We ran DFT-r2SCAN on the (1 0 0) surface of FeCoPt4Ni2 in I4/mmm (3.8 Å film) and found that its density of states within about 0.2 eV of the Fermi level is 1.062 states/eV per atom, its spin polarisation near the Fermi level is -66.90 % and its largest spin moment on one atom is 3.405 μB.
When Mg3LaAl8 in P3m1 is calculated with DFT-r2SCAN, the density of states within about 0.4 eV of the Fermi level is 0.389 states/eV per atom.
We ran DFT-PBEsol on Ca at the Ti position (CaTi) in LN-type ZnTiO3 (1 in 8) and found that its net spin moment of the cell is 2 μB and its largest spin moment on one atom is 0.135 μB.
We ran DFT-r2SCAN on V4Cr in R-3m and found that its density of states within about 0.2 eV of the Fermi level is 1.312 states/eV per atom.
We ran DFT-r2SCAN on Ga at the In position (GaIn) in RaIn2P2 in P6_3/mmc (1 in 12) and found that its lattice constant a is 4.207 Å, its lattice constant c is 18.74 Å, its mean distance from the doped site to its 4 nearest neighbours is 2.557 Å and its change in volume per atom is -1.191 %.
We ran DFT-PBEsol on a neutral missing As atom (VAs) (next to 2 Ni, 2 Pd and 3 Zr) in Zr3PdNi3As4 in Pm (33-atom cell) and found that its density of states within about 0.4 eV of the Fermi level is 0.492 states/eV per atom.
When Te substituting for In in InNbO4 in P2/c (1 in 4) is calculated with AM05, the calculated widest gap near the Fermi level is 2.142 eV and the calculated gap between filled and empty levels is 0.000 eV.
We ran r²SCAN+SOC on the (0 1 0) surface of Sc5TiAs6 in C2/m (17.0 Å film) and found that its work function is 3.80 eV.
When Cu at the Pb position (CuPb) (site 2 of 2) in Pb3O4 in Pbam (1 in 12) is calculated with optB88-vdW+U, the net spin moment of the cell is 0.999 μB and the largest spin moment on one atom is 0.684 μB.
When Ti at the Si position (TiSi) in K2NiF4-type Ca2SiO4 in I4/mmm (1 in 5) is calculated with DFT-r2SCAN, the lattice constant a is 3.609 Å, the lattice constant c is 11.72 Å, the mean distance from the doped site to its 6 nearest neighbours is 1.919 Å and the change in volume per atom is 3.140 %.
When the (1 0 1) surface of YCuBi2 in P4/nmm (8.1 Å film) is calculated with DFT-HSE06 (remark: doubtful: it includes the strain energy of another functional's geometry), the surface energy is 0.61 J/m2.
When Fe5Ir4 in I4/mmm is calculated with DFT-r2SCAN (remark: not the ground state), the bulk modulus is 227 GPa.
When VMn2Co in Fm-3m is calculated with DFT-PBEsol (remark: doubtful), the elastic constant C12 is 143.4 GPa, the elastic constant C44 is 115.2 GPa, the largest spin moment on one atom is 1.996 μB, the Poisson's ratio (Hill average) is 0.285, the longitudinal speed of sound in a polycrystal is 6.343 km/s and the transverse speed of sound in a polycrystal is 3.480 km/s.
We ran HSE06+D3(BJ) on Ge at the Se position (GeSe) (site 1 of 4) in 6R-TaSe2 (1 in 16) (remark: doubtful: the cells may differ in a second way, such as a distortion that only some of them made, so their differences needn't come from the stated change) and found that its substitution energy is 2.25 eV.
We ran DFT-r2SCAN on Cd substituting for Al in MnCo2Al in P4/mmm (1 in 8) and found that its substitution energy is 3.06 eV.
When Ba4Sr2N3H3 in C2/m is calculated with PET-OMAD-S (machine-learned potential), the bulk modulus is 33 GPa.
When a neutral missing Rh atom (VRh) (site 4 of 4) in Rh7In3 in P-1 (30-atom cell, In-rich) is calculated with DFT-r2SCAN, the defect formation energy is 0.94 eV.
When the (100) surface of Ti2NbZn in I4/mmm (7.9 Å film) is calculated with r²SCAN+SOC, the work function is 4.11 eV.
We ran DD-RSH-CAM on a neutral missing Se atom (VSe) in Cd2GeSe4 in I-42m (35-atom cell) and found that its calculated widest gap near the Fermi level is 2.686 eV and its calculated gap between filled and empty levels is 2.686 eV.
We ran DFT-HSE06 on Ni at the Pd position (NiPd) (site 1 of 2) in Pd4Al in P2_13 (3.12% Ni) and found that its density of states within about 0.4 eV of the Fermi level is 0.356 states/eV per atom.
When a film with its surfaces parallel to the (010) planes of Ga3Al2NP4 (about 8 Å thick (on the ordered crystal's own axes), with As for the outermost P) is calculated with HSEsol, the electron affinity is 3.82 eV.
We ran DFT-r2SCAN on Re substituting for W in UWC2 in Pnma (12.5% Re) and found that its lattice constant a is 5.624 Å, its lattice constant b is 3.212 Å, its lattice constant c is 11.03 Å, its mean distance from the doped site to its 5 nearest neighbours is 2.151 Å and its change in volume per atom is -0.379 %.
When HfTe3 in P2_1/m is calculated with r²SCAN+D3(BJ), the lattice constant a is 5.881 Å, the lattice constant b is 3.913 Å and the lattice constant c is 10.18 Å. As measured, it has a = 5.88, b = 3.9, c = 10.063 Å (monoclinic ZrSe3-type, 295 K, powder XRD, on the paper's own axes).
When SrHgO2 in R-3m is calculated with DFT-PBEsol, the volume is 20.1 Å³/atom. Experiment gives SrHgO2 (P3221) a volume of 20.14 Å³/atom (diffraction).